First-principles data

1. K₂HgSiSe₄ [#121], +2.4% uniaxial strain along [001]: DFT-HSE06 calculated direct band gap 2.663 eV
2. BaLaAuS₃ [#63]: DFT (LDA) calculated direct band gap 1.616 eV
3. Y2Se3 [C2/m], +3% biaxial strain in the (001) plane: EV93 calculated direct band gap 1.965 eV
4. SrCaSc₂As₂O₂ [#6]: DFT-HSE06 calculated direct band gap 0.728 eV
5. Cd₅S₃Se₂ [#119], -2% uniaxial strain along [001]: DD-RSH-CAM calculated direct band gap 2.211 eV
6. In₃GaO₆ [#146]: HISS calculated direct band gap 4.112 eV
7. CsRb₂LaI₆ [#146]: GW (G₀W₀@HSE06) calculated direct band gap 6.228 eV
8. CaHfSe₃ [#2]: optPBE-vdW calculated direct band gap 0.409 eV
9. Pb₃Zr₂SnO₉ [#156], on the lattice of Pb3Zr2TiO9: DFT-r2SCAN calculated direct band gap 3.512 eV
10. Mg₂Cd₂STe₃ [#8], -1.2% biaxial strain in the (001) plane: DFT-HSE06 calculated direct band gap 2.038 eV
11. Ga2Al2As3Sb [C2], -3% biaxial strain in the (001) plane: DFT-HSE06 calculated direct band gap 1.445 eV, E(ε) − E(0) 18.86 meV per atom, average in-plane stress (σ_xx + σ_yy)/2 (tensile > 0) -4.239 GPa
12. Y₂CN₂O₂ [#164], -1.5% biaxial strain in the (0001) plane: DFT-HSE06 calculated direct band gap 5.255 eV
13. ScGaN₂ [#166], +1.6% uniaxial strain along [11-20]: DFT-HSE06 calculated direct band gap 4.061 eV
14. AuS [#12], -2.25% biaxial strain in the (100) plane, other dimensions held: HSE06+D3 calculated direct band gap 2.200 eV, E(ε) − E(0) 7.943 meV per atom, average in-plane stress (σ_xx + σ_yy)/2 (tensile > 0) -2.518 GPa
15. Al₄P₃Sb [#38]: DFT (LDA) calculated direct band gap 0.480 eV
16. BeZn4SeTe4 [Imm2]: TASK calculated direct band gap 2.724 eV
17. GaAl₃N₄ [#38], +2% uniaxial strain along [100]: DFT-r2SCAN calculated direct band gap 3.831 eV; vs measured: Al0.75Ga0.25N (alloy, wurtzite, P63mc): band gap 5.25 eV (film, 300 K, deep-UV photoluminescence)
18. rock-salt GaN [#225]: PBEsol+SOC calculated direct band gap 2.824 eV; vs measured: GaN (wurtzite, P63mc): band gap 3.5 eV (300 K)
19. Sc₅In₃N₈ [#71]: DD-r2SCANH calculated direct band gap 2.050 eV
20. Ga₆P₂AsSb₃ [#156]: LC-ωPBE calculated direct band gap 4.412 eV
21. Hf₂HgI₂Br₂ [#12]: HISS calculated direct band gap 1.483 eV, m_h* (harmonic average over directions) 0.965 m_0
22. Ba₂Zn₃CdO₆ [#5]: DFT-HSE06 calculated direct band gap 2.673 eV
23. Cs3TeF [Pm-3m]: DFT-r2SCAN calculated direct band gap 2.796 eV
24. zinc-blende ZnS, +4.5% shear strain between [110] and [001]: DFT-PBEsol calculated direct band gap 1.938 eV; vs measured: unstrained ZnS (sphalerite, F-43m): band gap 3.7 eV (0 K)